DFT results

Calculations on hcp Ga in P63/mmc with WC yield a cell volume per atom of 18.1 Å3/atom. As measured, Ga (Cmcm) has a volume of 18.68 Å³/atom (257 K, diffraction).
Calculations on orthorhombic LaY2O4 in Cmcm, orthorhombic (+1.5% (001) biaxial strain) with hybrid DFT (HSE06) yield a cell volume per atom of 14.9 Å3/atom.
Calculations on trigonal In2TiF6 in P-3m1, trigonal with WC yield a cell volume per atom of 15.6 Å3/atom.
Calculations on orthorhombic TiMo2TaSi4 in Pmm2, orthorhombic (-1.2% (100) biaxial strain) with SevenNet-0 (machine-learned potential) yield a cell volume per atom of 15.4 Å3/atom.